DFT results

[DFT-r2SCAN] BiGaCl4 (P-4): calculated VBM–CBM gap = 2.01 eV
[BEEF-vdW] La7Pd3 (P63mc): calculated VBM–CBM gap = 0.00 eV [lab value: band gap = 0 eV (a metal, no gap)]
[DFT-HSE06] Cs6Ag3MnTa2Te12 (Fddd): calculated VBM–CBM gap = 0.57 eV
[DD-r2SCANH with spin-orbit coupling] ordered Cd0.8Zn0.2Te (R3m): calculated VBM–CBM gap = 1.56 eV [lab value: Cd0.8Zn0.2Te (alloy, F-43m): band gap = 1.57 eV (300 K, optical transmission cut-on)]